DFT results

DFT-PBE predicts that rock-salt titanium nitride [No. 225] (+0.8% uniaxial deformation along [001]) has a volume per atom of 9.6 Å3/atom. Experiment gives unstrained TiN (Fm-3m) a volume of 9.51 Å³/atom (diffraction).